DFT results

Calculations on orthorhombic chromium phosphide CrP2 (space group Pnnm, no. 58) (NSP calculation) with r2SCAN+rVV10 yield a cell volume per atom of 13.8 Å^3/atom.

Calculations on orthorhombic niobium vanadium oxide NbVO4 (space group Pnc2, no. 30) with r2SCAN+rVV10 yield a cell volume per atom of 10.8 Å^3/atom.

With r2SCAN+D4, we obtain for cubic Ge1 P1 (space group Fm-3m, no. 225) a cell volume per atom of 16.8 Å^3/atom. Experiment gives Ge1 P1 (C2/m) a volume of 20.75 Å³/atom (90 K, diffraction).

With r2SCAN+U+rVV10, we obtain for TlMnCl3 (space group Pnma) a cell volume per atom of 24.6 Å^3/atom.

With DFT (PBE), we obtain for tetragonal CsRbAu2 intermetallic (space group I4_1/amd, no. 141) a cell volume per atom of 48.3 Å^3/atom.

Calculations on tetragonal manganese iodide MnI2 (space group I-42d, no. 122) with r2SCAN+U+rVV10 yield a cell volume per atom of 38.9 Å^3/atom.

Calculations on tetragonal samarium molybdenum oxide Sm2Mo2O7 (space group I4_1/a, no. 88) with r2SCAN+U yield a cell volume per atom of 12.9 Å^3/atom.

Calculations on UCoGe (space group Pnma) with r2SCAN meta-GGA yield a cell volume per atom of 17.6 Å^3/atom.

Calculations on tetragonal lead thorium oxide PbThO4 (space group I4_1/a, no. 88) with HSE06 hybrid DFT yield a cell volume per atom of 14.3 Å^3/atom.

Calculations on BOF (space group Amm2) with r2SCAN meta-GGA yield a cell volume per atom of 11.1 Å^3/atom.

Calculations on orthorhombic CeHg3Cd2Zn intermetallic (space group Fmm2, no. 42) with DFT (PBE) yield a cell volume per atom of 23.4 Å^3/atom.

Calculations on hexagonal calcium manganese iron phosphide CaMn3Fe3P4 (space group P-6m2, no. 187) with DFT (PBE) yield a cell volume per atom of 12.4 Å^3/atom.

With r2SCAN meta-GGA, we obtain for orthorhombic strontium cobalt oxide Sr7Co2O10 (space group Imm2, no. 44) a cell volume per atom of 14.7 Å^3/atom.

With DFT (PBE), we obtain for Cs12Ag2S5 (space group Imm2) a cell volume per atom of 53.4 Å^3/atom.

Calculations on Mg2IrH7 (space group Fm-3m) with DFT (PBE) yield a cell volume per atom of 7.4 Å^3/atom.

With r2SCAN+rVV10, we obtain for chalcopyrite CuInSe2 a cell volume per atom of 24.2 Å^3/atom. In experiments on it, the volume is 24.26 Å³/atom (diffraction).